{"formula": "Na5PS4Br2", "sg": "Amm2", "xc": "r²SCAN+rVV10", "volume [Å³ per atom]": 24.6}
{"formula": "BaAuH", "sg": "P-6m2", "xc": "r²SCAN+rVV10", "volume [Å³ per atom]": 25.3}
{"formula": "Ba2PtAuSb2", "sg": "P-6m2", "xc": "r²SCAN+rVV10", "volume [Å³ per atom]": 30.1}
{"formula": "BiPtI", "sg": "Cmcm", "xc": "r²SCAN+rVV10", "volume [Å³ per atom]": 28.5}
{"formula": "delafossite CuGaO2", "sg": "R-3m", "observed": "volume = 11.32 Å³/atom (diffraction)", "xc": "r2SCAN", "volume [Å³ per atom]": 10.9}
{"formula": "Cs2AgSbI6", "sg": "I4/m", "xc": "r²SCAN+rVV10", "volume [Å³ per atom]": 41.9}
{"formula": "BaZn", "sg": "Pm-3m", "xc": "r2SCAN", "volume [Å³ per atom]": 34.0}
{"formula": "Mg4CdIn", "sg": "P4/mmm", "xc": "r2SCAN", "volume [Å³ per atom]": 22.2}
{"formula": "KPd2Si2", "sg": "I4/mmm", "xc": "PBE", "volume [Å³ per atom]": 19.2}
{"formula": "KCrSnSe4", "sg": "Pm", "xc": "r²SCAN+rVV10", "volume [Å³ per atom]": 27.6}
{"formula": "Ba2TiWS6", "sg": "P-3m1", "xc": "r²SCAN+rVV10", "volume [Å³ per atom]": 22.5}
{"formula": "ThBe13", "sg": "Fm-3c", "observed": "volume = 10.03 Å³/atom (diffraction)", "xc": "r2SCAN", "volume [Å³ per atom]": 9.9}
{"formula": "chalcopyrite LiAlTe2", "xc": "r²SCAN+rVV10", "volume [Å³ per atom]": 29.7}
{"formula": "K(NH3)2NH2", "sg": "C2221", "xc": "r²SCAN+D3", "volume [Å³ per atom]": 8.9}
{"formula": "NaLi(NO3)2", "sg": "Pc", "xc": "r2SCAN", "volume [Å³ per atom]": 10.9}
{"formula": "Cs2BrCl5", "sg": "R-3m", "xc": "r²SCAN+rVV10", "volume [Å³ per atom]": 31.3}